{"formula": "aluminum vanadate", "sg": "P63mc", "xc": "r2SCAN meta-GGA", "r²SCAN energy gap without spin-orbit interaction [eV]": 3.77}
{"formula": "Ir3In2Sn2", "sg": "C2/m", "xc": "r2SCAN meta-GGA", "Ir 5d PDOS at EF (states/eV/Ir atom)": 0.82, "In 5s PDOS at EF (states/eV/In atom)": 0.11, "In 5p PDOS at EF (states/eV/In atom)": 0.27, "Sn 5s PDOS at EF (states/eV/Sn atom)": 0.061, "Sn 5p PDOS at EF (states/eV/Sn atom)": 0.37}
{"formula": "YBiO3", "sg": "Pnma", "xc": "HSE06 hybrid DFT", "calculated energy gap [eV]": 3.94, "experimental value": "YBiO3 (defective fluorite-type cubic, Fm-3m): smallest direct gap = 3.6 eV (film, spectroscopic ellipsometry and optical transmission)"}
{"formula": "Ti4AlSb", "sg": "C2/m", "xc": "r2SCAN meta-GGA", "compression modulus [GPa]": 123}